2H-YCuO₂ [P6₃/mmc], under biaxial strain of +1% in the (0001) plane; GW (G0W0 from r2SCAN); calculated energy band gap: 3.64 eV; vs experimental value: unstrained YCuO2 (phase not stated): optical gap 3.5 eV
B₂PAs [P4̄m2], under biaxial strain of -1.5% in the (100) plane; GFN1-xTB (tight binding); lowest optical-branch frequency at the BZ center (negative for an imaginary mode): 215.9 1/cm
hexagonal close-packed nickel, +1.5% [11̄00]/[112̄0] shear strain; HSE06 (remark: doubtful: the cell isn't fully relaxed); calculated energy band gap: 0.00 eV; vs experimental value: unstrained Ni (Fm-3m): band gap 0 eV (a metal, no gap)
CaGe₂Zn₂ [I4/mmm]; LDA (VWN); calculated energy band gap: 0.00 eV
ZnY₃N [Pm3̄m]; HSE06; Hill-averaged Poisson ratio: 0.192; polycrystalline longitudinal elastic wave velocity vl: 5.737 km s⁻¹; speed of sound (shear waves, polycrystal): 3.542 km s⁻¹; elastic-constant Debye temperature TD: 416.7 K
CoAuAg₂ [R3m], using the PtAuAg₂ cell parameters; PBEsol; average DOS within approximately ±0.2 eV of the Fermi level: 0.819 states/eV per atom; mean Fermi speed: 3.848 10⁵ m/s; spin polarization near EF: -65.38 %; maximum local spin moment: 1.852 μB
LiScSe₂ [R3̄m]; mBEEF; ΔHf: -1.74 eV/atom
RbScSe₂ [R3̄m]; TASK; harmonic average of the effective mass of holes over crystal directions: 0.482 m0
VCoAs [P4/nmm]; PET-OMat-S (machine-learned potential); bulk modulus K: 135 GPa
In₂GaAl₃Sb₆ [P31m]; SevenNet-l3i5 (machine-learned potential); mean atomic volume: 32.0 Å^3/atom
CaAlGa₃O₇ [P1], uniaxial [010] strain of +2%; r2SCAN; lowest optical-branch frequency at the BZ center (negative for an imaginary mode): 86.17 1/cm
CdSiPBi [I212121]; LDA; mean atomic volume: 25.5 Å^3/atom
TiGeSi₂O₈ [Immm]; r2SCAN+D3(BJ); low-frequency dielectric constant: 19.3
LaAuO2 [R-3m], +1.5% biaxial strain in the (0001) plane; MACE-MPA-0 (machine-learned potential); strain energy: 3.781 meV/atom; average in-plane stress (σxx + σyy)/2 (tensile > 0): 2.029 GPa
GaSiCN [P3m1]; RPA@r2SCAN; ΔHf: -0.52 eV/atom
BiIn₂SbTe₆ [Pm]; LDA (remark: doubtful: the gap is so narrow that the bands may be crossed or inverted); calculated minimum direct energy gap: 0.246 eV
Ti₆In₂P [P6̄2m]; r2SCAN; ΔHf: -0.53 eV/atom
MgCdTe2 [P-4m2], +3% biaxial strain in the (001) plane; PBEsol0; calculated energy band gap: 2.62 eV
Sr₃Ti₂SnO₉ [P3̄m1], uniaxial [112̄0] strain of -3.6%; r2SCAN (remark: without LO-TO splitting); highest phonon wavenumber at q = 0 (without LO–TO splitting): 863 1/cm
YGe₃ [Cmcm], uniaxial [010] strain of +2%; WC; average DOS within approximately ±0.2 eV of the Fermi level: 0.305 states/eV per atom
Ba₂TiSnO₆ [Amm2]; SevenNet-l3i5 (machine-learned potential); mean atomic volume: 14.1 Å^3/atom
FrYSe2 [R-3m], +0.8% uniaxial strain along [11-20]; HSE06; mean atomic volume: 33.5 Å^3/atom
Na₂Pd₃Se₄ [Fmmm]; MACE-MPA-0 (machine-learned potential); mean atomic volume: 23.7 Å^3/atom
SrPb₄SeS₄ [Imm2]; r2SCAN; average distance d_avg from S to the 6 nearest atoms: 3.008 Å
Zn4SSe3 [P3m1], at 1.5 GPa; HSE06; relative change in volume ΔV/V0: -2.189 %
Ti₂NbSb [P4/mmm]; optB88-vdW (remark: without LO-TO splitting); highest phonon wavenumber at q = 0 (without LO–TO splitting): 238 1/cm
ordered Sn₀.₆Ge₀.₄S₂ [P3̄m1], under biaxial strain of -1.6% in the (0001) plane; rVV10; lowest optical-branch frequency at the BZ center (negative for an imaginary mode): 15.90 1/cm
orthorhombic PtSi [Pnma], +1.5% biaxial strain in the (100) plane; r2SCAN; mean atomic volume: 15.3 Å^3/atom; vs experimental value: unstrained PtSi (Pnma): volume 14.79 Å³/atom (diffraction)
KGaSe₂ [I4̄2d]; r2SCAN+D3(BJ); ΔHf: -1.10 eV/atom
MgRh₅ [R32], P = 12 GPa; r2SCAN; average DOS within approximately ±0.2 eV of the Fermi level: 1.286 states/eV per atom
Ga₂CS [I4̄2d]; PET-OMat-S+D3(BJ) (machine-learned potential); ΔHf: -0.23 eV/atom
ordered LaTe₀.₅S₀.₅ [R3̄m]; SevenNet-l3i5 (machine-learned potential); G_VRH: 24.08 GPa; E_VRH: 63.59 GPa; elastic tensor component C11: 92.70 GPa; elastic tensor component C12: 36.01 GPa; elastic tensor component C13: 49.95 GPa; elastic tensor component C33: 74.48 GPa